Computed values

Task: estimate the HSE06+D3 result for CCl<sub>4</sub> (carbon tetrachloride) in I-42m.
Answer: theoretical minimum vertical band gap 6.253 eV and median optical excitation energy 12.58 eV

Q: What does r2SCAN give for Ge<sub>3</sub>SeTe<sub>2</sub> in Immm?
A: The enthalpy of formation is -0.03 eV/atom.

Q: What does MACE-MPA-0 (machine-learned potential) give for La<sub>6</sub>Co<sub>2</sub>Pd intermetallic in P-31c?
A: The atomic volume is 33.2 Å3/atom.

Q: What does r2SCAN give for BiGaSe<sub>2</sub>Te in P3m1?
A: The density of states N(E) averaged over approximately E<sub>F</sub> ± 0.2 eV is 0.055 states/eV per atom.

Q: What does HSE06 give for MgNa<sub>2</sub>Cl<sub>2</sub>Br<sub>2</sub> in Cmmm?
A: The atomic volume is 26.3 Å3/atom.

Q: What does SOGGA give for the cobalt tungsten silicide Co<sub>2</sub>WSi<sub>3</sub> in P-4m2 (biaxial ε<sub>∥</sub> = +0.8%, (001) plane)?
A: The atomic volume is 13.4 Å3/atom.

Task: estimate the vdW-DF-C09 result for the gold bismuth sulfide Au<sub>5</sub>BiS<sub>4</sub> in P-1 (remark: doubtful: it includes the strain energy of another functional's geometry).
Answer: enthalpy of formation -0.01 eV/atom

Task: estimate the PBEsol result for the titanium nickel silicide TiNi<sub>2</sub>Si<sub>6</sub> in P-3m1.
Answer: enthalpy of formation -0.41 eV/atom

Q: What does r2SCAN give for the lanthanum iron silicide LaFeSi in P4/nmm (+3% (100) biaxial strain, out-of-plane dimension fixed)?
A: The density of states N(E) averaged over approximately E<sub>F</sub> ± 0.2 eV is 0.935 states/eV per atom, the E<sub>strained</sub> − E<sub>unstrained</sub> is 14.62 meV/atom and the mean in-plane stress (negative in compression) is 3.537 GPa.

Task: estimate the HSE06 result for Ag3AuSe2 in R32 (remark: doubtful: it includes the strain energy of another functional's geometry).
Answer: enthalpy of formation -0.15 eV/atom
Measurements on Ag3AuSe2 (I4132) find a formation enthalpy of -77.17 kJ/mol (powder, 298.15 K, EMF of solid-state galvanic cells).

Q: What does HSE06+D3(BJ) give for RnF<sub>3</sub> in P2<sub>1</sub>/c?
A: The theoretical minimum vertical band gap is 4.320 eV.

Task: estimate the r2SCAN result for AgPd2Zn in Fm-3m (started as Fm-3m).
Answer: enthalpy of formation -0.33 eV/atom

Q: What does AM05 give for Zr<sub>3</sub>Sc<sub>6</sub>SO<sub>2</sub> in C2/m?
A: The density of states N(E) averaged over approximately E<sub>F</sub> ± 0.4 eV is 0.970 states/eV per atom.

Task: estimate the HISS result for C6H6N4O2 in P-1 (+1.5% biaxial strain in the (001) plane).
Answer: theoretical bandgap 4.68 eV

Task: estimate the HSE06 result for PtCo<sub>2</sub>SiO<sub>4</sub> in Fmm2.
Answer: atomic volume 12.2 Å3/atom

Task: estimate the HISS result for HfZrTa6Ge4 in Amm2.
Answer: density of states N(E) averaged over approximately E<sub>F</sub> ± 0.4 eV 0.263 states/eV per atom